[HSEsol] Rb2HfCl2I4 (space group C2/m), -0.5% uniaxial strain along [100]: computed direct band gap = 3.296 eV, strain energy = 0.064 meV atom⁻¹, uniaxial normal stress (compression negative) = -0.109 GPa
[HSE06] Na₂HgSiSe₄ (space group #121): E_form = -0.77 eV per atom
[PBEsol] CuPt3Cd8 (space group Pm-3m): V/N = 20.7 Å³ per atom
[r²SCAN+rVV10] Fe₂Co₃Ge (space group #164): V/N = 11.5 Å³ per atom
[r²SCAN] WRh3 (space group I4/mmm), at 5 GPa: V/N = 13.9 Å³ per atom [observed: WRh3 (P63/mmc) at ambient pressure: volume 14.00 Å³/atom (diffraction)]
[TM] LaCuO₃ (space group #167), -1.5% biaxial strain in the (10-10) plane: density of states within about 0.2 eV of the Fermi energy = 0.265 states/eV per atom
[PBEsol] Sn₅GeSi₃C (space group #8): V/N = 24.6 Å³ per atom
[r²SCAN+D3(BJ)] La₆LuScO₂ (space group #225), -0.5% biaxial strain in the (001) plane: density of states within about 0.2 eV of the Fermi energy = 0.811 states/eV per atom, strain energy = 0.455 meV atom⁻¹, avg. in-plane stress (+ = tension) = -0.521 GPa